V-Ta-Sn compound V2TaSn (Cmcm, orthorhombic)
functional: MACE-MPA-0 (machine-learned potential)
remark: without LO-TO splitting
ω_max(Γ): 245 1/cm

GeSbSe3 (R-3)
functional: optPBE-vdW
remark: without LO-TO splitting
ω_max(Γ): 300 1/cm

radium gold indium oxide Ra2AuInO4 (P4/mmm, tetragonal), biaxial ε∥ = -0.75%, (110) plane
functional: GGA-PBEsol
remark: without LO-TO splitting
ω_max(Γ): 658 1/cm

Ti3Mo2Si2C7 (R3m, rhombohedral), biaxial ε∥ = -2.25%, (0001) plane
functional: r²SCAN
remark: without LO-TO splitting
ω_max(Γ): 825 1/cm

lanthanum copper oxide LaCuO (P4/nmm, tetragonal)
functional: SevenNet-0 (machine-learned potential)
remark: without LO-TO splitting
ω_max(Γ): 411 1/cm

Cd3HgS2Se2 (R3m, rhombohedral)
functional: HSE
remark: without LO-TO splitting
ω_max(Γ): 283 1/cm

SiO2 (C2221)
functional: r²SCAN
remark: without LO-TO splitting
ω_max(Γ): 1259 1/cm
experimental value: SiO2 (rutile (stishovite), P42/mnm): highest zone-centre phonon 967 cm⁻¹ (Raman scattering)

In5B2PSb6 (R3m, rhombohedral)
functional: PET-OMat-S (machine-learned potential)
remark: without LO-TO splitting
ω_max(Γ): 652 1/cm

H2GaBr5 (P1, triclinic)
functional: rVV10
remark: without LO-TO splitting
ω_max(Γ): 2234 1/cm

MgBeCd4Se2Te4 (C2, monoclinic), +2% strain along [010], no Poisson relaxation
functional: r²SCAN
remark: without LO-TO splitting
ω_max(Γ): 391 1/cm

Zr2InN (P63/mmc), +2% biaxial strain in the (11-20) plane
functional: HSE12
remark: without LO-TO splitting
ω_max(Γ): 534 1/cm

CrMoSi4C6 (P3m1, trigonal)
functional: GGA-PBEsol
remark: without LO-TO splitting
ω_max(Γ): 796 1/cm